First-principles data

| Crystal | Symmetry | Method | Volume [Å³ per atom] | observed |
|---|---|---|---|---|
| CeRu₂Si₂ | I4/mmm | SCAN | 16.8 | volume 17.15 Å³/atom (diffraction) |
| chalcopyrite AgFeSe₂ | I4̄2d | BEEF-vdW | 25.1 | - |